Computed values

compound & symmetry & system & theory & calculated minimum direct energy gap [eV] & experiment \\
\hline
SnCdSe$_{2}$ & - & 2D sheet & HSE06@PBE & 2.378 & - \\
YGa$_{2}$N$_{3}$ & Cm & pressure: 5 GPa & WC & 1.472 & - \\
Na$_{2}$TiWO$_{6}$ & R3 & [11$\bar{2}$0] axis strained uniaxially by -1% & GLLB-SC & 3.995 & - \\
Ga$_{2}$AlN$_{3}$ & Cc & biaxially strained by -2% in the (001) plane & PBE0@PBE & 4.424 & Ga2AlN3 (alloy, P63mc): band gap = 4.09 eV (film, photoluminescence peak) \\
ordered Ti$_{0.5}$Zr$_{0.5}$O$_{2}$ & R$\bar{3}$m & pressure: 6 GPa & PBE & 1.864 & Ti0.5Zr0.5O2 (alloy, Pbcn) at ambient pressure: band gap = 3.65 eV (diffuse reflectance at room temperature) \\
Ag$_{3}$BrI$_{2}$ & P$\bar{3}$m1 & - & PBE & 0.957 & - \\
TaO2Br & P4/mmm & - & PBEsol & 1.985 & - \\
InGa$_{3}$B$_{4}$O$_{12}$ & R32 & - & HSE06@PBE & 4.320 & - \\
AgGaAsCl & I2$_{1}$2$_{1}$2$_{1}$ & - & HSE06 & 1.592 & - \\
In$_{3}$GaTe$_{2}$Se$_{2}$ & C2 & [001] axis strained uniaxially by -0.8% & HSE06 & 0.739 & - \\
alpha-Na$_{2}$MoO$_{4}$ & - & [001] axis strained uniaxially by -1% & HSE06@PBE & 6.359 & unstrained Na2MoO4 (Fd-3m): optical gap = 4.57 eV (absorption edge from [F(R)hv]^2 plot, UV-Vis diffuse reflectance) \\
Al$_{5}$InN$_{6}$ & P$\bar{3}$m1 & sheared by +5.4% between the [1$\bar{1}$00] and [0001] axes & r²SCANh & 4.746 & - \\